Calculated properties

Calculations on SiS2-type BeCl₂ (+1.2% isotropic strain within the (001) plane) with DFT (LDA) yield a volume of 20.7 Å^3/atom. In the lab, unstrained BeCl2 (Ibam) shows a volume of 22.58 Å³/atom (diffraction).